Computed values

HSE06 run on bcc Cr, (311) facet, 8.9 Å film finished: calculated band gap Eg = 0.0 eV; vs measured: bulk Cr (bcc, Im-3m): band gap 0 eV (a metal, no gap)
HSE06 run on Au1 Sc1 Sn1 (space group P-62m) finished: calculated band gap Eg = 0.0 eV
GW (G0W0 from r2SCAN) run on Cd1 Cu2 Ge1 S3 Te1 (space group Cm) finished: calculated band gap Eg = 1.0 eV
HSE06 run on Li2SrSe2 (space group P-3m1), (11-20) surface, 10.7 Å film finished: calculated band gap Eg = 3.5 eV
r2SCAN+D3(BJ) run on Li3NbO4 (space group I4/mmm), (100) surface, 6.1 Å film finished: calculated band gap Eg = 2.0 eV
PBEsol+DMFT run on Cu1 Ga1 Mn1 (space group P-62m) finished: calculated band gap Eg = 0.0 eV
r2SCAN run on C1 Si3 (space group Cmcm), (001) facet, 10.0 Å film finished: calculated band gap Eg = 0.0 eV
HSE06 run on Au4 Cu3 In1 Sn4 (space group C2/m), (100) facet, 6.6 Å film finished: calculated band gap Eg = 0.0 eV
HSE06 run on Co1 Fe4 Ga1 (space group P4/mmm) finished: calculated band gap Eg = 0.0 eV
LDA run on Al1 Ti1 (space group I41/amd) finished: calculated band gap Eg = 0.0 eV; vs measured: Al1 Ti1 (P4/mmm): band gap 0 eV (metallic, no gap)
HSE06 run on As1 B2 In1 P2 (space group P3m1), (11-20) facet, 3.5 Å film finished: calculated band gap Eg = 2.0 eV
TM run on face-centered cubic Pt finished: calculated band gap Eg = 0.0 eV; vs measured: band gap 0 eV (a metal, no gap)
BEEF-vdW run on Co1 Ru1 Si2 Ta2 (space group R-3m), (11-20) facet, 3.9 Å film finished: calculated band gap Eg = 0.0 eV
HSE06 run on Ga2 Mn2 Si1, (0001) slab, about 10 Å thick (on the ordered crystal's own axes), with Pb for the outermost Ga finished: calculated band gap Eg = 0.0 eV
WC run on Co4 Fe1 (space group I4/m) finished: calculated band gap Eg = 0.0 eV
HSE06 run on Ca3 In1 Mg1 (space group Cmcm) finished: calculated band gap Eg = 0.0 eV
HSE06 run on Al4 Ir1 Ni2 Rh1 (space group P4/mmm), (110) facet, 10.4 Å film finished: calculated band gap Eg = 0.0 eV
PBEsol run on Cu1 Nb1 Pt1 (space group P-6m2), (11-20) facet, 10.8 Å film finished: calculated band gap Eg = 0.0 eV
PBEsol run on Co2 Ni1 Si5 V1 (space group Imm2), (100) facet, 7.5 Å film finished: calculated band gap Eg = 0.0 eV
HSEsol run on Al1 Ca1 Ga1 Zn2, (100) slab, about 10 Å thick ({100} on the underlying tetragonal axes), with Sn for the outermost Al finished: calculated band gap Eg = 0.0 eV
HSE06 run on N4 Zr3 (space group R-3m), (11-20) facet, 6.8 Å film finished: calculated band gap Eg = 2.2 eV; vs measured: bulk N4 Zr3 (cubic Th3P4 type, I-43d): band gap 1.6 eV (direct; spectroscopy combined with theory, soft X-ray spectroscopy)
HSEsol run on CuPtSb (space group F-43m), (110) surface, 10.7 Å film finished: calculated band gap Eg = 0.0 eV
r2SCAN run on Sc1 Zr8 (space group P6/mmm), (10-10) facet, 14.9 Å film finished: calculated band gap Eg = 0.0 eV
r2SCAN0 run on Ba2 In2 O5 (space group C2/m) finished: calculated band gap Eg = 4.2 eV; vs measured: Ba2 In2 O5 (Ima2): optical gap 2.94 eV (at an unstated temperature, by diffuse reflectance spectroscopy, on a polycrystal)